{"compound": "In2Ga2As3Sb", "space_group": "Cm", "system": "(010) surface, 8.4 Å film", "method": "HSEsol", "calculated smallest direct gap [eV]": 1.508}
{"compound": "CuAgGeS3", "space_group": "P1", "method": "PBEsol", "volume [Å³ per atom]": 19.7}
{"compound": "Sr3GeO5", "space_group": "I4/mcm, no. 140", "system": "B_Ge defect, 1/4 substitution", "method": "HSE06", "remark": "doubtful: it includes the strain energy of another functional's geometry", "substitution energy [eV]": 0.69}
{"compound": "Ta2AuAl", "space_group": "P4mm, no. 99", "method": "PBEsol", "lowest optical phonon at the zone centre (negative if imaginary) [cm⁻¹]": 64.58}
{"compound": "Sr2TiPd3As4", "space_group": "P-4m2", "system": "neutral Pd-on-Ti antisite, 40-atom cell", "method": "HSE06", "density of states within about 0.4 eV of the Fermi level [states/eV per atom]": 0.299}
{"compound": "Ba2Pt5Au5", "space_group": "Pmmm, no. 47", "system": "Sr_Ba defect (next to 6 Au and 12 Pt), 1/4 substitution", "method": "HSE06", "substitution energy [eV]": 0.01}
{"compound": "V5Cr3", "space_group": "P4/mmm, no. 123", "method": "PBEsol", "formation energy [eV per atom]": -0.07}
{"compound": "Co", "space_group": "Fm-3m", "system": "(111) surface, 14.0 Å film", "method": "PBEsol+DMFT", "largest lasting moment of a d shell in the paramagnet [μB]": 0.921, "largest instantaneous moment of a d shell [μB]": 1.666, "mass enhancement of the quasiparticles": 2.225}
{"compound": "Sc5ZrAu4(110) surface", "space_group": "P4/mmm, no. 123", "system": "t_film = 9.3 Å", "method": "r2SCAN", "surface energy [J/m²]": 1.23}
{"compound": "Zr3Pd4", "space_group": "R-3, no. 148", "system": "Pt_Pd defect (site 2 of 3), 1/16 substitution", "method": "rev-vdW-DF2", "remark": "doubtful: it includes the strain energy of another functional's geometry", "substitution energy [eV]": -0.55}
{"compound": "ordered Hg0.2Zn0.8Te", "space_group": "I-4m2, no. 119", "method": "HSE06", "calculated widest gap near the Fermi level [eV]": 1.528, "calculated gap between filled and empty levels [eV]": 1.528}
{"compound": "Ge2VF8", "space_group": "C2/m", "system": "neutral Ge interstitial, 33-atom cell", "method": "rVV10", "largest shift of a host atom [Å]": 0.787}
{"compound": "MoIr2Al8", "space_group": "Immm", "system": "neutral Al-on-Ir antisite, 44-atom cell", "method": "r2SCAN+rVV10", "density of states within about 0.4 eV of the Fermi level [states/eV per atom]": 0.302}
{"compound": "Ba3SrTa2O9", "space_group": "P6_3/m, no. 176", "expt.": "a = 6.078, c = 15.336 Å (diffraction)", "method": "r2SCAN", "lattice constant a [Å]": 6.089, "lattice constant c [Å]": 15.50}
{"compound": "Pd2Te2SeS", "space_group": "P3m1, no. 156", "method": "rVV10", "volume [Å³ per atom]": 22.5}
{"compound": "Hg2CuTi-type Mn2CoGe", "expt.": "saturation moment per atom = 0.7475 μB (polycrystal, 5 K, SQUID)", "method": "LDA", "net magnetic moment [μB per atom]": 0.75}
{"compound": "Ti4IrCo", "space_group": "P4/mmm, no. 123", "method": "PBEsol+DMFT", "largest lasting moment of a d shell in the paramagnet [μB]": 0.295, "largest instantaneous moment of a d shell [μB]": 1.647, "mass enhancement of the quasiparticles": 1.293}
{"compound": "NiAu8", "space_group": "I4/mmm, no. 139", "method": "MACE-MPA-0 (machine-learned potential)", "formation energy [eV per atom]": 0.04}
{"compound": "Pd2SeS3", "space_group": "P21", "system": "(100) surface, 11.5 Å film", "method": "r2SCAN+rVV10", "electron affinity [eV]": 4.68}
{"compound": "Ba3LaAg4", "space_group": "P4/mmm, no. 123", "method": "r2SCAN", "density of states within about 0.4 eV of the Fermi level [states/eV per atom]": 0.825}
{"compound": "Ti2NbCN2", "space_group": "I4/mmm, no. 139", "system": "V_C× defect, 30-atom supercell, referenced to the pure elements", "method": "PET-OMAD-S (machine-learned potential)", "formation energy [eV]": 0.33}
{"compound": "MgZn3Se3Te", "space_group": "P3m1", "system": "(11-20) surface, 4.1 Å film", "method": "HISS", "calculated band gap [eV]": 4.03}
{"compound": "Hf3Pd4Si4", "space_group": "Immm, no. 71", "system": "Ge_Si defect (next to 6 Hf, 2 Pd and 1 Si), Ge doping level: 25%", "method": "r2SCAN", "lattice constant a [Å]": 3.972, "lattice constant b [Å]": 6.777, "lattice constant c [Å]": 13.13, "mean distance from the doped site to its 9 nearest neighbours [Å]": 2.761, "change in volume per atom [%]": 1.278}
{"compound": "Y2TeS", "space_group": "P63/mmc", "method": "PBEsol", "formation energy [eV per atom]": -1.83}